[optB88-vdW] Au5Sn (space group R32), Zr substituting for Sn, 1 in 4 (remark: doubtful: it includes the strain energy of another functional's geometry): substitution energy = -2.20 eV
[SevenNet-0 (machine-learned potential)] tetragonal TiNb8 (space group I4/mmm), tantalum-on-niobium substitution (Ta_Nb) (next to 6 Nb and 2 Ti), 1 in 24: substitution energy = -0.04 eV
[r2SCAN meta-GGA] tetragonal Y2HfGa2 (space group P4/mbm), (100) surface, 14.5 Å film: mean distance to the nearest neighbour = 2.803 Å, distance between the film's outermost nuclei = 13.29 Å, shortest distance between two atoms = 2.602 Å
[PBEsol+SOC] beta-USi2 (space group P6/mmm), (11-20) surface, 4.0 Å film: work function = 4.07 eV [measured: USi2 (phase not stated): work function = 3 eV (thermionic emission)]
[AM05] CuMoO4-III, cobalt-on-copper substitution (Co_Cu), 1 in 4 (remark: not the ground state; doubtful: the moment doesn't fit the electron count, so bands are partly filled on this k-mesh): net spin moment of the cell = 3.071 μB, largest spin moment on one atom = 2.514 μB
[rev-vdW-DF2+U] monoclinic HZn2BO4 (space group P21): calculated widest gap near the Fermi level = 3.236 eV, calculated gap between filled and empty levels = 3.236 eV [measured: band gap = 5.33 eV (powder, 295 K, diffuse reflectance)]
[MGGAC] tetragonal Sc2Ga8Al (space group P4/mmm), neutral vacant aluminum site (Va_Al), 44-atom cell: density of states within about 0.4 eV of the Fermi level = 0.320 states/eV per atom
[DFT-LDA] hexagonal Mg14GaSn (space group P-6m2), neutral gallium antisite on the magnesium site (Ga_Mg) (next to 12 Mg), 32-atom cell, from the pure elements (remark: doubtful: it includes the strain energy of another functional's geometry): defect formation energy = -0.30 eV